At the r²SCAN level, C15 HfCo2 shows a bulk modulus of 184 GPa. Experiment gives it a bulk modulus of 167 GPa.
At the r²SCAN level, the barium strontium lutetium oxide Ba2SrLu4O9 (space group No. 155) (under 15 GPa pressure) shows a hole mass (harmonic mean over directions) of 1.092 m_e.
According to r²SCAN, Ti2SiGeO8 (space group No. 119) has a theoretical smallest direct gap of 3.119 eV.
At the HSE level, the lanthanum nickel oxide La2Ni2O5 (space group No. 15) (under 2 GPa pressure) shows a largest spin moment on one atom of 1.690 μB.
According to GGA-PBEsol, MgPd5Sn (space group P4/mmm) (remark: without LO-TO splitting) has a highest zone-center phonon frequency of 257 cm⁻¹.
According to r²SCAN, Al5SeP4 (space group R-3m) has a volume of 16.8 Å³ per atom.
According to PBE0, the potassium sodium manganese chloride KNaMnCl6 (space group No. 5) (all spins aligned parallel) (remark: doubtful: differences from other cells or methods may come from unequal k-meshes, smearings or other settings) has a theoretical band gap of 3.17 eV.
At the r²SCAN level, the Hf-Rh-Sn compound HfRh6Sn (space group No. 123) shows a density of states within about 0.2 eV of the Fermi level of 0.775 states/eV per atom.
At the GGA-PBEsol level, the Cd-Ce-Cu compound CdCeCu2 (space group No. 194) shows a volume of 18.6 Å³ per atom.
According to r²SCAN, the Mg-Nb-Sc compound Mg2Nb2Sc (space group No. 139) (keeping the Mg2Hf2Sc lattice) has a bulk modulus of 52 GPa.
At the r²SCANh level, the barium titanium oxide BaTi2O5 (space group No. 12) (+3.38% [100]/[010] shear strain) (remark: doubtful: the cells may differ in a second way, such as a distortion that only some of them made, so their differences needn't come from the stated change) shows a theoretical band gap of 3.29 eV. When unstrained BaTi2O5 (C2) is measured, the band gap is 3.4 eV (single crystal, optical absorption edge).
According to PBEsol+U, CdZn3O4 (space group R-3m) has a volume of 10.5 Å³ per atom.
At the GGA-PBEsol level, CoIr5Si3 (space group I-4m2) shows a bulk modulus of 258 GPa.
According to HSE, the magnesium manganese telluride MgMn3Te4 (space group No. 215) (remark: not the ground state) has a net magnetic moment of 1.88 μB per atom.
According to SevenNet-l3i5 (machine-learned potential), MgIn2HfO6 (space group R-3) has a lowest optical phonon at the zone centre (negative if imaginary) of 115.1 cm⁻¹.
According to v2-sregTM, SrSnZr2O6 (space group R3) has a hole mass (harmonic mean over directions) of 1.283 m_e.
According to GGA-PBEsol, the lithium copper fluoride LiCu2F6 (space group No. 150) (remark: doubtful) has a formation energy of -1.75 eV per atom.
At the LDA level, the Rh-Au compound Rh3Au (space group No. 221) shows a lowest optical phonon at the zone centre (negative if imaginary) of 138.7 cm⁻¹.
At the GGA-PBEsol level, CsAgC2 (space group P42/mmc) shows a hole mass (harmonic mean over directions) of 1.199 m_e and a median energy of the optical transitions of 6.228 eV.
At the r²SCAN level, BaLaNO (space group No. 160) ((0001) in-plane biaxial strain of -2.4%) shows a theoretical band gap of 1.06 eV.
According to r²SCAN+D4, Ag3AsO4 (space group P-43n) has a density of states within about 0.4 eV of the Fermi level of 0.249 states/eV per atom.
At the optPBE-vdW level, Sn4SiCGe4 (space group No. 1) ((001) in-plane biaxial strain of +1%) shows a volume of 25.4 Å³ per atom.
According to r²SCAN, TaW2S2Se4 (space group No. 156) (under 2 GPa pressure) has a density of states within about 0.2 eV of the Fermi level of 0.289 states/eV per atom.
According to r²SCAN, ordered Ge0.5Sn0.5Te (space group No. 123) (+1.5% [001]/[110] shear strain) has an energy relative to the unstrained cell of 0.481 meV/atom and a shear stress of 0.351 GPa.